First-principles data

According to GGA-PBE, Ga2AlAs2Sb (No. 119) has an atomic volume of 25.7 Å3/atom.
According to vdW-DF-cx, YNi2B2C (yttrium nickel borocarbide) (No. 139) (+1% biaxial strain in the (001) plane) has an atomic volume of 10.8 Å3/atom.
At the MACE-MPA-0 (machine-learned potential) level, BaSrZr2O6 (No. 38) shows an atomic volume of 15.1 Å3/atom.
According to DFT-LDA, SnP (tin monophosphide) (No. 164) has an atomic volume of 24.1 Å3/atom.
According to r2SCAN+rVV10, Y2Zr2O7 (yttrium zirconate) (No. 227) (-2.4% biaxial strain in the (001) plane) has an atomic volume of 12.6 Å3/atom.
According to GGA-PBE, Ca2Si3C (R32) (-2.4% uniaxial strain along [1-100]) has an atomic volume of 17.8 Å3/atom.
According to DFT-LDA, PbSnSSe (No. 160) has an atomic volume of 32.3 Å3/atom.
At the GGA-PBE level, SiGe (No. 166) shows an atomic volume of 22.1 Å3/atom.
At the GGA-PBEsol level, YLiTi2O6 (No. 31) shows an atomic volume of 10.6 Å3/atom.
According to optB88-vdW, Ru2PtNi (No. 10) (at 12 GPa) has an atomic volume of 13.2 Å3/atom.
At the SevenNet-0 (machine-learned potential) level, bcc barium shows an atomic volume of 59.5 Å3/atom. In the lab, Ba (Im-3m) shows a volume of 62.50 Å³/atom (5 K, diffraction).
At the DFT-LDA level, SnHfO3 (No. 148) (-1.5% biaxial strain in the (0001) plane) shows an atomic volume of 15.7 Å3/atom.